We ran hybrid DFT (HSE06) on hexagonal AuCd5 [P-62m, no. 189] and found that its ΔE_f is -0.10 eV atom⁻¹.
We ran AM05 on MgAs2O6 [P-31m] and found that its softest optical mode frequency at q = 0 (negative if unstable) is 194.1 cm-1.
When Ag2CdSiSe3Te [Cm] (+3% biaxial strain in the (100) plane, other dimensions held) is calculated with hybrid DFT (HSE06), the softest optical mode frequency at q = 0 (negative if unstable) is 32.58 cm-1.
We ran vdW-DF3-opt2 on tetragonal CsNaLiTaS4 [I-4, no. 82] and found that its calculated electronic band gap is 2.47 eV.
When rhombohedral ordered Ga0.75Al0.25As0.75Sb0.25 [R3m, no. 160] is calculated with DFT (LDA) (remark: without LO-TO splitting), the top zone-centre optical mode is 344 cm-1.
When triclinic Cd4Zn2Se2TeS3 [P1, no. 1] is calculated with Stillinger-Weber (force field), the V/N is 25.4 A^3/atom.
We ran DFT (PBEsol) on rhombohedral Li2AgBiI6 [R3, no. 146] and found that its elastic constant C13 is 9.66 GPa, its elastic constant C33 is 23.11 GPa, its elastic constant C44 is 6.17 GPa, its Poisson's ratio from the Hill-averaged bulk and shear moduli is 0.304, its polycrystalline P-wave velocity is 2.216 km/s and its shear sound speed (polycrystalline) is 1.175 km/s.
When rhombohedral In5AlP6 [R3, no. 146] is calculated with SevenNet-0 (machine-learned potential), the V/N is 25.3 A^3/atom.
We ran optB86b-vdW on ZnIn2S2TeSe [P1] and found that its average electron effective mass is 0.14 m₀.
We ran DFT (PBEsol) on tetragonal Zn2SbBr [I-42d, no. 122] (remark: doubtful) and found that its static k value is 15.8.
When Sr2AlNbO6 [Fm-3m] (+3% biaxial strain in the (111) plane) is calculated with DFT (r2SCAN), the V/N is 12.3 A^3/atom.
When triclinic Ta8MnMo [P-1, no. 2] (pressurized to 10 GPa) is calculated with MACE-MPA-0 (machine-learned potential), the V/N is 16.5 A^3/atom.
We ran hybrid DFT (HSE06) on tetragonal PdPt3 [I4/mmm, no. 139] and found that its V/N is 15.0 A^3/atom.
We ran DFT (PBEsol) on tetragonal Cd2MgS2Te [I-4m2, no. 119] (remark: without LO-TO splitting) and found that its top zone-centre optical mode is 334 cm-1.
We ran hybrid DFT (HSE06) on Heusler Co2FeSi ((001) biaxial strain, ε = +1.5%) (remark: without LO-TO splitting) and found that its top zone-centre optical mode is 318 cm-1.
We ran r2SCAN+D3(BJ) on rhombohedral SnS2 [R-3m, no. 166] and found that its softest optical mode frequency at q = 0 (negative if unstable) is 22.94 cm-1.
We ran MACE-MPA-0 (machine-learned potential) on cubic MoCd4 [Im-3m, no. 229] and found that its ΔE_f is 0.52 eV atom⁻¹.
When Se [C2/m] (at 1 GPa) is calculated with rVV10, the V/N is 27.3 A^3/atom. In experiments on Se (P21/c) at ambient pressure, the volume is 30.13 Å³/atom (diffraction).
We ran evGW0@r2SCAN on monoclinic ordered AlSiAs0.5P0.5 [Cm, no. 8] and found that its calculated electronic band gap is 1.67 eV.
We ran DFT (r2SCAN) on trigonal BaMgCu2V2O8 [P-3, no. 147] and found that its calculated E_g (direct) is 1.956 eV.
When rhombohedral BiTlF6 [R-3, no. 148] ((10-10) biaxial strain, ε = +1.2%) is calculated with DFT (PBEsol), the strain energy per atom is 0.490 meV/atom and the mean biaxial stress (tension positive) is 0.330 GPa.
We ran r2SCAN+SOC on rhombohedral Ta4Pt [R-3m, no. 166] and found that its calculated electronic band gap is 0.00 eV.
We ran DFT (r2SCAN) on Zn2Cd3S3Te2 [C2] and found that its volumetric mass density is 5.197 g/cm^3, its ⟨d_NN⟩ is 2.479 angstrom, its a-axis lattice constant is 13.10 angstrom, its cell parameter along the b axis is 5.935 angstrom, its c-axis length is 9.394 angstrom and its interaxial angle β in the conventional cell is 134.2 deg.
When LiCd2AlSe4 [I-4] (at 4 GPa) is calculated with DFT (r2SCAN), the a-axis lattice constant is 5.758 angstrom, the c-axis length is 11.51 angstrom, the volumetric mass density is 5.000 g/cm^3, the ⟨d_NN⟩ is 2.429 angstrom, the min. Se–1NN distance is 2.361 angstrom and the longest Se bond length in the first coordination shell is 2.614 angstrom.